Computed values

r2SCAN predicts that marcasite ruthenium diphosphide has a G_Hill of 153.2 GPa, a Young's modulus E in the Hill approximation of 366.5 GPa, an isotropic Poisson ratio (VRH) of 0.197, a speed of sound (longitudinal, polycrystalline) of 8.087 km s⁻¹ and a transverse acoustic velocity vT in polycrystalline form of 4.970 km s⁻¹.
GLLB-SC predicts that AlAgK₂Cl₆ [Fm3̄m, no. 225] ((001) in-plane biaxial strain of +1.6%) has an electron effective mass of 0.36 m₀.
LDA gives Sn [Pm-3m] a G_Hill of 16.07 GPa, a Young's modulus E in the Hill approximation of 44.05 GPa, a C11 of 130.6 GPa, a C12 of 19.72 GPa, a C44 of 4.58 GPa and an isotropic Poisson ratio (VRH) of 0.370. As measured, Sn (I41/amd) has a Poisson's ratio of 0.36. As measured, Sn (tetragonal, I41/amd) has a Young's modulus of 49.9 GPa. As measured, Sn (β, I41/amd) has a shear modulus of 18.4 GPa (293 K).
r2SCAN predicts that Sc₃InO₆ [Pm, no. 6] has an avg. 1NN shell distance (Sc site) of 2.146 angstrom.
LDA predicts that ordered Cd₀.₂₅Zn₀.₇₅Te [P3m1, no. 156] ((0001) in-plane biaxial strain of +1.2%) has a hole effective mass (harmonic mean over directions) of 0.194 m₀.
TPSS gives Y2ScInN4 [Pmmm] (+4.5% shear strain between [100] and [010]) a calculated Eg (direct) of 0.579 eV.
WC gives NbWCN [P6̄m2, no. 187] (in the unit cell of HfNbCN) an electronic DOS in a window of about ±0.2 eV centered on the Fermi energy of 0.499 states/eV per atom and a mean Fermi velocity ⟨vF⟩ of 4.563 10⁵ m/s.
PBEsol gives MnP-type iron(III) phosphide (under biaxial strain of +4.5% in the (001) plane, other dimensions fixed) a maximum local spin moment of 0.749 μB, an E_strained − E_unstrained of 63.98 meV/atom and an avg. in-plane stress (+ = tension) of 18.58 GPa. Experimentally, unstrained FeP (MnP type, Pnma) has an ordered moment of 0.41 μB (for Fe, double helix).
optB88-vdW gives AlSc₂N₃ [Immm, no. 71] ((001) in-plane biaxial strain of -0.5%) an electron effective mass of 0.33 m₀.
PBE predicts that alpha-Ti₃C₂Si (under biaxial strain of +1.6% in the (0001) plane, other dimensions fixed) has an average nearest-neighbour interatomic distance of 2.232 angstrom, a shortest Si–neighbor distance in the first coordination shell of 2.732 angstrom and a largest Si–ligand distance in the first coordination shell of 2.732 angstrom.
PET-OMat-S (machine-learned potential) gives Li₄PCl [R3̄m, no. 166] ((0001) in-plane biaxial strain of -1.5%) a V/N of 17.9 Å³/atom.
PBEsol gives BiMnSc₂O₆ [R3, no. 146] (remark: doubtful: it includes the strain energy of another functional's geometry) a formation energy from the elements of -2.43 eV atom⁻¹.
WC gives alpha-B [R-3m] a calculated energy band gap of 1.34 eV. Experiment gives B (phase not stated) a band gap of 1.56 eV.
revPBE gives hafnium mononitride (HfN) [P6₃/mmc, no. 194] (+3.6% [0001] uniaxial strain) (remark: doubtful) a mean Fermi velocity ⟨vF⟩ of 4.952 10⁵ m/s.
r2SCAN gives ordered In₀.₅Al₀.₅P₀.₂₅As₀.₇₅ [R3m, no. 160] ((112̄0) in-plane biaxial strain of -0.8%) an out-of-plane strain normal to (112̄0) of 0.917 %.
r2SCAN predicts that Zr₅C₂N₃ [C2/m, no. 12] has an electronic DOS in a window of about ±0.2 eV centered on the Fermi energy of 0.264 states/eV per atom.